Compound, Case, Functional, Remark, Result, experiment
zinc-blende GaSb, (001) in-plane biaxial strain of +1%, DFT (PBEsol), without LO-TO splitting, maximum zone-center phonon frequency (no LO-TO splitting) 217 cm-1, "GaSb (F-43m): highest zone-centre phonon = 226 cm⁻¹ (by Raman scattering, on a bulk sample)"
half-Heusler ScPdSb, under an applied pressure of 6 GPa, GLLB-SC, -, theoretical E_g (direct) 1.311 eV, -